NbCd3 (Pm-3m): theory against experiment

Lattice constant a. Calculations give 4.231 Å with PBEsol and 4.275 Å with r2SCAN. Experiment gives 4.215 Å (diffraction).

Volume. Calculations give 19.03 Å³/atom with vdW-DF-cx, 19.49 Å³/atom with r2SCAN, 18.3 Å³/atom with LDA, 19.85 Å³/atom with PBE, 19.07 Å³/atom with AM05, 18.94 Å³/atom with PBEsol, 19.14 Å³/atom with SCAN, 20.03 Å³/atom with rVV10, 19.42 Å³/atom with HISS, 19.78 Å³/atom with r²SCAN-L, 19.58 Å³/atom with HSE06, 19.24 Å³/atom with MS0, 21.13 Å³/atom with LAK and 19.01 Å³/atom with WC. Experiment gives 18.72 Å³/atom (diffraction).